Within MACE-MPA-0 (machine-learned potential), HfTa3C2As2 (space group P3m1) is found to have an elastic tensor component C44 of 127.8 GPa, a Poisson's ratio (Hill) of 0.297, a polycrystalline longitudinal sound velocity of 5.324 km/s, an isotropic aggregate VS of 2.858 km/s and a ΘD (elastic) of 390.1 K.
Within DFT (r2SCAN), CsCl-type AlRu is found to have an elastic tensor component C44 of 136.5 GPa, a Poisson's ratio (Hill) of 0.275, a polycrystalline longitudinal sound velocity of 6.899 km/s, an isotropic aggregate VS of 3.844 km/s and a ΘD (elastic) of 538.3 K. Experimentally, it has a Poisson's ratio of 0.28 (polycrystal, experimental column of Table 8).
Ti3InZn2 (space group P4/mmm) was studied in PET-OMAD-S (machine-learned potential), where its elastic tensor component C44 equals 87.42 GPa, its Poisson's ratio (Hill) equals 0.303, its polycrystalline longitudinal sound velocity equals 5.158 km/s, its isotropic aggregate VS equals 2.742 km/s and its ΘD (elastic) equals 361.6 K.
Within MACE-MPA-0 (machine-learned potential), HfNb3Si2C6 (space group P3m1) is found to have an elastic tensor component C44 of 34.15 GPa, a Poisson's ratio (Hill) of 0.365, a polycrystalline longitudinal sound velocity of 5.639 km/s, an isotropic aggregate VS of 2.603 km/s and a ΘD (elastic) of 366.8 K.
Within DFT (PBEsol), cubic GaCuYCa (space group F-43m) is found to have an elastic tensor component C44 of 44.13 GPa, a Drude ħω_p (rms average over x, y and z) of 4.626 eV, a direction-averaged ρλ of 12.31 10⁻¹⁶ Ω m², a Poisson's ratio (Hill) of 0.277, a polycrystalline longitudinal sound velocity of 4.489 km/s and an isotropic aggregate VS of 2.491 km/s.
Within DFT (PBEsol), tetragonal CuFeS (space group P4/nmm) is found to have an elastic tensor component C44 of 5.50 GPa.
Within PET-OMat-S (machine-learned potential), tetragonal PtNbTa2 (space group P4/mmm) is found to have an elastic tensor component C44 of 56.26 GPa, a Poisson's ratio (Hill) of 0.374, a polycrystalline longitudinal sound velocity of 4.247 km/s, an isotropic aggregate VS of 1.904 km/s and a ΘD (elastic) of 246.7 K.
tetragonal GaRhSr (space group P4/nmm) was studied in MACE-MPA-0 (machine-learned potential), where its elastic tensor component C44 equals 21.93 GPa, its Poisson's ratio (Hill) equals 0.208, its polycrystalline longitudinal sound velocity equals 3.170 km/s, its isotropic aggregate VS equals 1.924 km/s and its ΘD (elastic) equals 217.5 K.
Within DFT (PBEsol), Hg6S5Se (space group R3m) is found to have an elastic tensor component C44 of 13.04 GPa, a Poisson's ratio (Hill) of 0.379, a polycrystalline longitudinal sound velocity of 3.199 km/s, an isotropic aggregate VS of 1.412 km/s and a ΘD (elastic) of 160.4 K.
B2 AlPd was studied in DFT (r2SCAN), where its elastic tensor component C44 equals 92.31 GPa, its Poisson's ratio (Hill) equals 0.346, its polycrystalline longitudinal sound velocity equals 5.678 km/s, its isotropic aggregate VS equals 2.752 km/s and its ΘD (elastic) equals 380.1 K.
Within MACE-MPA-0 (machine-learned potential), tetragonal PbTi2Zr2As (space group I4mm) is found to have an elastic tensor component C44 of 62.84 GPa, a Poisson's ratio (Hill) of 0.312, a polycrystalline longitudinal sound velocity of 4.970 km/s, an isotropic aggregate VS of 2.597 km/s and a ΘD (elastic) of 320.3 K.
Within MACE-MPA-0 (machine-learned potential), tetragonal NiZr2Y (space group P4mm) is found to have an elastic tensor component C44 of 31.01 GPa, a Poisson's ratio (Hill) of 0.310, a polycrystalline longitudinal sound velocity of 4.459 km/s, an isotropic aggregate VS of 2.341 km/s and a ΘD (elastic) of 279.7 K.
Within MACE-MPA-0 (machine-learned potential), rhombohedral Ti2CO (space group R3m) is found to have an elastic tensor component C44 of 54.51 GPa, a Poisson's ratio (Hill) of 0.288, a polycrystalline longitudinal sound velocity of 7.851 km/s, an isotropic aggregate VS of 4.285 km/s and a ΘD (elastic) of 654.8 K.
Within SevenNet-0+D3(BJ) (machine-learned potential), trigonal CdKSbCl6 (space group P312) is found to have an elastic tensor component C44 of 7.18 GPa, a Poisson's ratio (Hill) of 0.390, a polycrystalline longitudinal sound velocity of 2.901 km/s, an isotropic aggregate VS of 1.233 km/s and a ΘD (elastic) of 133.5 K.
Within SevenNet-l3i5 (machine-learned potential), hexagonal AgLuLi (space group P-62m) (remark: doubtful: it relaxed to a cell whose proportions differ from the given one's by over 8%) is found to have an elastic tensor component C44 of 21.72 GPa, a maximum zone-centre phonon frequency ω_max of the modelled cell of 407.1 cm^-1, a Poisson's ratio (Hill) of 0.353, a polycrystalline longitudinal sound velocity of 3.148 km/s, an isotropic aggregate VS of 1.501 km/s and a ΘD (elastic) of 182.5 K.
Ga6PSb5 (space group P3m1) was studied in DFT (PBEsol), where its elastic tensor component C44 equals 26.30 GPa, its Poisson's ratio (Hill) equals 0.256, its HV (empirical estimate) equals 4.808 GPa, its polycrystalline longitudinal sound velocity equals 4.236 km/s, its isotropic aggregate VS equals 2.425 km/s and its ΘD (elastic) equals 267.2 K.
Within SevenNet-l3i5+D3(BJ) (machine-learned potential), tetragonal ZnBa2O2ClBr (space group I4mm) is found to have an elastic tensor component C44 of 19.59 GPa, a Poisson's ratio (Hill) of 0.284, a polycrystalline longitudinal sound velocity of 3.899 km/s, an isotropic aggregate VS of 2.143 km/s and a ΘD (elastic) of 256.4 K.
tetragonal Nb2TaSb3 (space group I41md) was studied in DFT (PBEsol), where its elastic tensor component C44 equals 65.44 GPa, its Poisson's ratio (Hill) equals 0.299, its polycrystalline longitudinal sound velocity equals 4.843 km/s, its isotropic aggregate VS equals 2.591 km/s and its ΘD (elastic) equals 313.9 K.
Within DFT (r2SCAN), HfGeO4 (space group I41/amd) is found to have an elastic tensor component C44 of 98.78 GPa, a maximum zone-centre phonon frequency ω_max of the modelled cell of 923.7 cm^-1, a Poisson's ratio (Hill) of 0.310, a polycrystalline longitudinal sound velocity of 6.870 km/s, an isotropic aggregate VS of 3.602 km/s and a ΘD (elastic) of 531.0 K.
Within DFT (PBEsol), cubic Mn2CrSi (space group Fm-3m) is found to have an elastic tensor component C44 of 136.6 GPa, a Poisson's ratio (Hill) of 0.309, a polycrystalline longitudinal sound velocity of 7.822 km/s, an isotropic aggregate VS of 4.111 km/s and a ΘD (elastic) of 623.2 K.
Within SevenNet-0+D3(BJ) (machine-learned potential), rhombohedral AuRb2Cs3Sb2 (space group R-3m) is found to have an elastic tensor component C44 of 1.48 GPa, a Poisson's ratio (Hill) of 0.367, a polycrystalline longitudinal sound velocity of 1.915 km/s, an isotropic aggregate VS of 0.878 km/s and a ΘD (elastic) of 84.69 K.
Within PET-OMat-S (machine-learned potential), rhombohedral AlGa3N3P (space group R3m) is found to have an elastic tensor component C44 of 70.23 GPa, a Poisson's ratio (Hill) of 0.247, a HV (empirical estimate) of 12.12 GPa, a polycrystalline longitudinal sound velocity of 7.106 km/s, an isotropic aggregate VS of 4.121 km/s and a ΘD (elastic) of 570.8 K.
Cd3HgSeTe3 (space group R3m) was studied in Stillinger-Weber (force field), where its elastic tensor component C44 equals 18.26 GPa, its Poisson's ratio (Hill) equals 0.305, its polycrystalline longitudinal sound velocity equals 3.347 km/s, its isotropic aggregate VS equals 1.774 km/s and its ΘD (elastic) equals 185.3 K.
Within DFT (LDA), cubic SnIrHf (space group F-43m) is found to have an elastic tensor component C44 of 45.03 GPa, a Poisson's ratio (Hill) of 0.375, a polycrystalline longitudinal sound velocity of 4.283 km/s, an isotropic aggregate VS of 1.916 km/s and a ΘD (elastic) of 235.8 K.